Simulation summary

Al2 Se2 Te1 (R3m)
functional: DFT-LDA
volume per atom: 22.5 Å3/atom

ordered TlGeCl₁.₅Br₁.₅ (P4̄m2), at 1.5 GPa
functional: DFT (PBEsol)
volume per atom: 27.8 Å3/atom

C1 N1 Nb1 Zr1 (P4/mmm), -0.5% biaxial strain in the (001) plane
functional: DFT (PBE)
volume per atom: 11.7 Å3/atom

Al1 In2 P2 Sb1 (Imm2), -2% biaxial strain in the (001) plane
functional: WC
volume per atom: 26.4 Å3/atom

ZrSiO4 (P2)
functional: MACE-MPA-0 (machine-learned potential)
volume per atom: 17.2 Å3/atom
experiment: ZrSiO4 (I41/amd): volume = 10.94 Å³/atom (diffraction)

Co1 La2 O6 Ti1 (Fm3̄m)
functional: SevenNet-l3i5 (machine-learned potential)
volume per atom: 12.3 Å3/atom

Mo1 Nb3 Ru5 Ti1 (Pm), +2% uniaxial strain along [100]
functional: DFT (PBE)
volume per atom: 15.6 Å3/atom

Al1 B1 Ga1 P3 (Imm2)
functional: DFT (PBEsol)
volume per atom: 17.1 Å3/atom

Ag3 In1 O2 (Cmme), at 4 GPa
functional: PET-OMat-S (machine-learned potential)
remark: doubtful: it relaxed to a cell whose proportions differ from the given one's by over 8%
volume per atom: 17.9 Å3/atom

ordered Hg₀.₂₅Zn₀.₇₅S (Pm), at 4.5 GPa
functional: DFT-LDA
volume per atom: 19.4 Å3/atom

TaSbO5 (P2/m)
functional: r2SCAN meta-GGA
volume per atom: 12.2 Å3/atom

simple cubic elemental antimony, at 0.5 GPa
functional: DFT (PBE)
volume per atom: 29.8 Å3/atom
experiment: Sb (Pm-3m) at ambient pressure: volume = 31.55 Å³/atom (diffraction)

defect chalcopyrite CdAl₂Te₄, -2% uniaxial strain along [100]
functional: DFT (PBE)
volume per atom: 33.4 Å3/atom

pyrochlore lead pyrotantalate, at 6 GPa
functional: DFT (PBE)
volume per atom: 13.9 Å3/atom

L12 AuAg₃ (Pm3̄m)
functional: DFT (PBEsol)
volume per atom: 16.7 Å3/atom

ordered GaP₀.₅As₀.₅ (F4̄3m)
functional: GFN1-xTB (tight binding)
volume per atom: 23.2 Å3/atom

Ag2 Cd1 Ge1 (Fm3̄m)
functional: SCAN
volume per atom: 18.3 Å3/atom

4H-carborundum (P6₃mc)
functional: DFT (PBEsol)
volume per atom: 10.4 Å3/atom
experiment: SiC (R3m): volume = 10.36 Å³/atom (diffraction)

Cu1 Li1 S1 (P6₃/mmc), +3% biaxial strain in the (0001) plane
functional: PET-OMat-S+D3(BJ) (machine-learned potential)
remark: doubtful: it relaxed to a cell whose proportions differ from the given one's by over 8%
volume per atom: 13.9 Å3/atom

Bi2 Se1 (P3̄m1)
functional: r2SCAN meta-GGA
volume per atom: 31.6 Å3/atom

B2 S2 Te1 (I4₁md)
functional: PET-OMat-S (machine-learned potential)
volume per atom: 17.1 Å3/atom

Ti2PdAu (Pmm2)
functional: DFT (PBE)
volume per atom: 16.3 Å3/atom

Al2 Pt1 Rh1 (P4/mmm)
functional: DFT (PBE)
volume per atom: 14.2 Å3/atom

C3 Si1 (P3m1)
functional: PET-MAD-S 1.6 (machine-learned potential)
volume per atom: 8.0 Å3/atom

As1 Eu1 Ga1 Ru2 (I4mm), +1.5% biaxial strain in the (001) plane
functional: MACE-MPA-0 (machine-learned potential)
volume per atom: 19.3 Å3/atom

O8 Si3 Ti1 (C2)
functional: DFT (PBEsol)
volume per atom: 17.4 Å3/atom

ScB3N4 (P-6m2)
functional: PBE+D3(BJ)
volume per atom: 10.9 Å3/atom

Ge1 N4 Si2 (Cc)
functional: PET-OMAD-S (machine-learned potential)
volume per atom: 10.2 Å3/atom

orthorhombic argentic fluoride, -2% uniaxial strain along [100]
functional: rev-vdW-DF2
volume per atom: 14.0 Å3/atom
experiment: unstrained AgF2 (Pbca): volume = 13.59 Å³/atom (diffraction)

B6N5P (Cm), +2.4% biaxial strain in the (001) plane
functional: DFT (PBE)
volume per atom: 7.2 Å3/atom

Mg1 N2 O6 (Pa3̄)
functional: SevenNet-l3i5 (machine-learned potential)
volume per atom: 12.6 Å3/atom

TaWSe2Te2 (P-6m2), +1.5% biaxial strain in the (0001) plane
functional: PBE+D3(BJ)
volume per atom: 22.8 Å3/atom